DFT results

Calculations on the (101) surface plane of Al2CuIrRu2 (#123) (8.4 Å thick film) with WC (remark: doubtful: it includes the strain energy of another functional's geometry) yield an E_surf of 2.64 J/m2.
Calculations on Al4As3In4N2P3 (#8) with r2SCAN yield an energy relative to the composition-weighted average of In2Al2NAs3 and In2Al2NP3 in their Amm2 forms of 6.917 meV atom⁻¹.
Calculations on Ag_Pb in HgPbSSe (#156) (1/9 substitution) with HSE06 yield a computed widest band gap in the vicinity of the Fermi level of 1.444 eV and a computed gap between the highest occupied and lowest unoccupied levels of 0.000 eV.
With r²SCAN+D3(BJ), we obtain for Sb_Se (site 1 of 5) in HfSSe (#1) (1/10 substitution) a substitution energy of 2.89 eV.
Calculations on O6Si2Ti (#9) with optB88-vdW (remark: doubtful: it includes the strain energy of another functional's geometry) yield an energy relative to the composition-weighted average of SiO2 and TiO2 in their C2/c forms of 35.76 meV atom⁻¹.
With HISS+SOC, we obtain for the (100) surface plane of BiO5RbSr2 (#71) (6.3 Å thick film) a computed direct gap Eg,dir of 3.310 eV.
With PBEsol, we obtain for neutral V_Se (site 5 of 8) in ordered Mg0.5Zn0.5Se (#8) (supercell size: 32 atoms, reference: pure elements) a formation enthalpy of 3.47 eV.
Calculations on the (110) surface plane of AgGa2Pt3 (#123) (8.1 Å thick film) with r2SCAN yield an E_surf of 1.18 J/m2.
Calculations on CoFe4In4Ir3Ti4 (#215) with r2SCAN (remark: doubtful) yield a cell volume per atom of 15.2 Å³/atom.
With r²SCAN+D3(BJ), we obtain for tolbachite (CuCl2) (C2/m) a maximum spin magnetic moment on a single atom of 0.550 μ_B. Experimentally, it has an ordered moment of 0.5 μB (for Cu, at 2 K, by neutron diffraction, on a powder).
With r2SCAN, we obtain for As_Si in Ag2O4SiZn (#7) (1/4 substitution) a substitution energy of 5.21 eV.
Calculations on NiScZn3 (#221) with LDA yield a DOS within ~0.4 eV of EF of 0.566 states/eV per atom.
Calculations on the (110) surface of MgGa2GeO6 (C2/c) (12.9 Å film) with PBEsol yield an ionization potential (IP) of 7.42 eV.
Calculations on GaNi6Ti (#123) with HSE06 yield a computed electronic band gap of 0.00 eV.
Calculations on Ba4Cu8Se5Te3 (#6) with PBEsol yield an avg. distance from Te to its 4 NNs of 2.615 angstrom and an avg. distance from Se to its 4 NNs of 2.501 angstrom.
With MS-B86bl, we obtain for Ag2Cd6SrZn2 (#38) (remark: doubtful) an energy relative to the composition-weighted average of SrCd6Zn4 and SrCd6Ag4 in their P-6m2 forms of 2.607 meV atom⁻¹.
Calculations on the (110) surface plane of Bi2GaIn6 (#12) (9.3 Å thick film) with HISS (remark: doubtful: it includes the strain energy of another functional's geometry) yield an E_surf of 0.34 J/m2.
With r2SCAN, we obtain for the (010) surface plane of HgK2Te2 (#12) (14.1 Å thick film) an E_surf of 0.13 J/m2.
Calculations on a neutral Zn vacancy (site 2 of 3) in Mg3CdZn3O7 (Cm) (28-atom cell) with LDA+U yield a net magnetic moment of the simulation cell (spin only) of 1.999 μ_B and a maximum spin magnetic moment on a single atom of 0.404 μ_B.
Calculations on N substituting for O (site 1 of 4) in HfW2RuO8 (Cmm2) (1 in 16) with HSE06 yield a substitution energy of 2.76 eV.
Calculations on the (001) surface plane of pseudobrookite-type O5Sc2Ti (10.0 Å thick film) with r2SCAN yield an ionization potential (IP) of 7.67 eV.
Calculations on Bi2PbS4 (#166) with HISS+SOC yield a computed electronic band gap of 0.85 eV.
With EV93, we obtain for the (010) surface of Sc3Cu (Pnma) (8.7 Å film) a computed electronic band gap of 0.00 eV.
With r2SCAN, we obtain for neutral V_Ca in CaPd3S4 (#223) (calculated in a cell of 32 atoms) an average nearest-neighbor outward relaxation at the defect site of 0.010 angstrom and a max. displacement of host atoms of 0.076 angstrom.
With PBEsol, we obtain for the (10-10) surface plane of CdSe4Sn3 (#166) (4.8 Å thick film) an average nearest-neighbour interatomic distance of 2.670 angstrom and a minimum nearest-neighbour distance of 2.551 angstrom.
Calculations on the (110) surface plane of CoMnRuV (#216) (4.1 Å thick film) with r²SCAN+rVV10 (remark: doubtful) yield a computed electronic band gap of 0.00 eV.
With HSE06, we obtain for the (100) surface of Cs2NiH4 (I4/mmm) (6.1 Å film) a computed direct gap Eg,dir of 3.010 eV.
Calculations on neutral V_Zr in InNiSe3Zr (#63) (supercell size: 36 atoms, reference: pure elements) with r2SCAN yield a formation enthalpy of 4.61 eV.
With r2SCAN, we obtain for a neutral Au interstitial in CaNi4Au8 (C2/m) (26-atom cell) (remark: doubtful: a label or description may not fit the structure that was computed) a DOS within ~0.4 eV of EF of 0.650 states/eV per atom.
Calculations on GeSi5 (#9) with DD-r²SCANH yield a computed widest band gap in the vicinity of the Fermi level of 1.161 eV and a computed gap between the highest occupied and lowest unoccupied levels of 1.161 eV.
Calculations on the (100) surface plane of Al2SmZn2 (#139) (4.1 Å thick film) with SevenNet-l3i5 (machine-learned potential) (remark: not the ground state) yield an E_surf of 0.99 J/m2.
Calculations on the (010) surface plane of NTiZr (#59) (10.3 Å thick film) with HSE06 yield an electron work function of 3.05 eV.